Co₂CuGe₂ (Pmma) by r²SCAN → Co 3d projected DOS at the Fermi level (states/eV per Co atom) 0.66, Cu 3d projected DOS at the Fermi level (states/eV per Cu atom) 0.092, Ge 4s projected DOS at the Fermi level (states/eV per Ge atom) 0.030, Ge 4p projected DOS at the Fermi level (states/eV per Ge atom) 0.22
AuCl₂ (P-1) by r2SCAN+rVV10 → average volume per atom 24.7 Å³ per atom; vs expt.: volume 25.38 Å³/atom (diffraction)
LaScS₂ (R-3m) by r²SCAN → average volume per atom 21.3 Å³ per atom
VSe₂ (P-6m2) by r2SCAN+rVV10 → magnetization M 0.00 μB/atom
La₄Ru₂Zn (R-3m) by r²SCAN → modulus of the zinc nuclear quadrupole coupling e²Qq/h 30.0 MHz, position of the highest-frequency peak in the zinc NQR spectrum 9.01 MHz
Cs₂Hg₂CrBr₄ (I4/mmm) by r2SCAN+rVV10 → electron occupation of the 5p subshell per cesium atom 6.0, VBM-referenced center of mass of the occupied Cs 5p partial DOS -8.64 eV, electron occupation of the 5d subshell per mercury atom 10, VBM-referenced center of mass of the occupied Hg 5d partial DOS -6.25 eV, electron occupation of the 3d subshell per chromium atom 4.7, VBM-referenced center of mass of the occupied Cr 3d partial DOS -2.02 eV
paraelectric RbH₂PO₄ (I-42d) by r²SCAN → modulus of the oxygen nuclear quadrupole coupling e²Qq/h 5.71 MHz, position of the highest-frequency peak in the oxygen NQR spectrum 1.63 MHz
SrMg₃₀NiO₃₂ (P4/mmm) by HSE → maximum magnitude of the atomic-sphere moment μ(Ni) 1.71 μ_B